Computed values

Mg-Ru-Zn compound Mg2RuZn (space group Imm2, #44) / r2SCAN / λe-ph 0.375 / electron MFP at 300 K 7.043 nm
ScZnAlO4 (space group R3m), -1.2% uniaxial strain along [0001] / MACE-MPA-0 (machine-learned potential) / strain energy Es 1.030 meV/atom / σ_uniaxial (tensile > 0) -2.466 GPa
CoNi5 (space group P4/mmm), -1.6% uniaxial strain along [110] / MACE-MPA-0 (machine-learned potential) / lowest zone-centre optic mode frequency (negative when imaginary) 106.6 1/cm
Li4Sr3Ge2N6 (space group C2/m) / LDA / V/N 12.5 Å³/atom [measured: volume 12.94 Å³/atom (diffraction)]
Li-Y-Pt-Pb compound LiYPtPb (space group F-43m, #216) / r2SCAN / theoretical smallest direct gap 0.414 eV
Ru-Ir compound RuIr3 (space group Pm-3m, #221) / HSE12 / theoretical band gap 0.00 eV
ordered MgAl0.5Ga1.5O4 (space group R-3m, #166) / MACE-MPA-0 (machine-learned potential) (remark: without LO-TO splitting) / highest phonon wavenumber at q = 0 (without LO–TO splitting) 674 1/cm
LiYTe2 (lithium yttrium telluride) (space group I4_1/amd, #141) / MACE-MPA-0+D3(BJ) (machine-learned potential) / C44 19.83 GPa / Hill-averaged Poisson ratio 0.220 / vL (polycrystal) 3.734 km/s / speed of sound (shear waves, polycrystal) 2.238 km/s / θD from the mean sound velocity 244.3 K